Simulation summary

Ag$_{2}$BaGeSSe$_{3}$ in P1, triclinic (uniaxially strained by -2% along [100]) was studied in evGW0@r2SCAN, where its calculated lowest direct band-gap energy E$_{dir}$ equals 1.651 eV.

Within B3PW91, Ag$_{2}$K$_{2}$S$_{4}$Th in C2/m, monoclinic (uniaxially strained by -1.6% along [100]) is found to have a calculated lowest direct band-gap energy E$_{dir}$ of 2.876 eV.

AgKO$_{4}$Zn$_{3}$ in Cm, monoclinic was studied in DD-r2SCANH, where its calculated lowest direct band-gap energy E$_{dir}$ equals 2.456 eV.

Sc$_{2}$Te$_{3}$ (scandium sesquitelluride) in C2/c, monoclinic (at p = 4 GPa) was studied in HSE06 (remark: doubtful), where its calculated lowest direct band-gap energy E$_{dir}$ equals 0.915 eV.

Ga5P4Sb in Imm2 (+1% biaxial strain in the (100) plane, other dimensions held) was studied in HSE06, where its calculated lowest direct band-gap energy E$_{dir}$ equals 1.308 eV, its ΔE vs. the undeformed cell equals 2.636 meV atom⁻¹ and its half-trace of the in-plane stress tensor (compression negative) equals 1.887 GPa.

Within DD-r2SCANH, AuAlS2 in C2/c (+0.75% biaxial strain in the (001) plane) is found to have a calculated lowest direct band-gap energy E$_{dir}$ of 2.327 eV.

SSb$_{4}$Se$_{4}$Te in P2/m, monoclinic (-1.5% equibiaxial strain in (001)) was studied in HISS, where its calculated lowest direct band-gap energy E$_{dir}$ equals 0.547 eV.

Within HSE06, Bi2ScAlO6 in R3 (+1.5% biaxial strain in the (0001) plane, other dimensions held) is found to have a calculated lowest direct band-gap energy E$_{dir}$ of 4.209 eV.

Within HSE06, Ge$_{3}$Si$_{7}$ in R3m, rhombohedral (under biaxial strain of +1.5% in the (0001) plane, other dimensions fixed) is found to have a calculated lowest direct band-gap energy E$_{dir}$ of 1.522 eV, a ΔE vs. the undeformed cell of 6.631 meV atom⁻¹ and a half-trace of the in-plane stress tensor (compression negative) of 3.283 GPa.

F$_{6}$LiNaSn in P312, trigonal was studied in GW (G₀W₀@r2SCAN), where its calculated lowest direct band-gap energy E$_{dir}$ equals 9.986 eV.

Within HSE06@PBE, rutile magnesium difluoride (strained +3% in shear between [001] and [110]) is found to have a calculated lowest direct band-gap energy E$_{dir}$ of 9.330 eV. When unstrained MgF2 (P42/mnm) is measured, the band gap is 12.4 eV (reflectance).

Within vdW-DF-cx, SiSe$_{2}$ (silicon(IV) selenide) in P$\bar{3}$m1, trigonal is found to have a calculated lowest direct band-gap energy E$_{dir}$ of 1.107 eV.

K$_{2}$S (dipotassium monosulfide) in Fm$\bar{3}$m, cubic was studied in r²SCAN, where its calculated lowest direct band-gap energy E$_{dir}$ equals 2.949 eV.

Cs$_{3}$O$_{2}$S$_{2}$Ta in Imm2, orthorhombic (at p = 1 GPa) was studied in HSE06, where its calculated lowest direct band-gap energy E$_{dir}$ equals 4.296 eV.

Within HSE06, Mg$_{3}$STe$_{2}$ in Imm2, orthorhombic is found to have a calculated lowest direct band-gap energy E$_{dir}$ of 2.928 eV.

Within HSE06, ceria (CeO2) in Fm-3m is found to have a calculated lowest direct band-gap energy E$_{dir}$ of 3.758 eV. Measurements on it find a smallest direct gap of 3.27 eV (cubic fluorite, powder, UV-vis absorption).